Formula	Space group	System	Functional	Remark	Result	experiment
TlSrBr3	R3c	-	r²SCAN	-	me* 1.11 m0	-
CdPt5Sb	P4/mmm	-	PBEsol	-	average volume per atom 17.1 Å³/atom	-
Zn3AgCu2	P4/mmm	-	PBEsol	-	average volume per atom 13.3 Å³/atom	-
YSAt	P21/m	-	PET-MAD-S 1.6 (machine-learned potential)	-	formation energy per atom -1.92 eV per atom	-
ordered Cd0.25Zn0.75S0.75Te0.25	P3m1	-	MACE-MPA-0 (machine-learned potential)	-	average volume per atom 24.0 Å³/atom	-
ordered Zn0.5Cd0.5HOCl	P3m1	-	MACE-MPA-0+D3(BJ) (machine-learned potential)	-	elastic constant C44 8.63 GPa; Poisson's ratio νH in the Hill approximation 0.338; aggregate compressional wave velocity VP 3.786 km/s; S-wave velocity of the polycrystalline material 1.873 km/s; Debye temperature ΘD from the average sound velocity 261.3 K	-
CaMg2As2	P-3m1	-	PBEsol	-	average volume per atom 22.9 Å³/atom	volume 23.26 Å³/atom (diffraction)
AlNbO4	I41md	+0.75% shear strain between [001] and [100]	HSE12s	without LO-TO splitting	ω_max(Γ) 904 cm⁻¹	-
ordered Hg0.4Zn0.6S0.4Te0.6	R3m	+1.5% shear strain between [1-100] and [11-20]	r²SCAN	-	mean nearest-neighbour distance 2.526 Å; min. S–1NN distance 2.313 Å; longest S bond length in the first coordination shell 2.602 Å	-
ordered Sn0.125Si0.875	P-4m2	+2.4% biaxial strain in the (001) plane	r²SCAN	-	strain energy Es 12.13 meV atom⁻¹; mean in-plane normal stress in the tension-positive convention 3.621 GPa	-
W3Ru	Fm-3m	-	PBEsol	-	elastic constant C44 141.8 GPa; Poisson's ratio νH in the Hill approximation 0.346; aggregate compressional wave velocity VP 5.137 km/s; S-wave velocity of the polycrystalline material 2.495 km/s; Debye temperature ΘD from the average sound velocity 336.8 K	-
Fr2MgTe2	Ibam	-	HSE06	-	calculated direct band gap 2.845 eV	-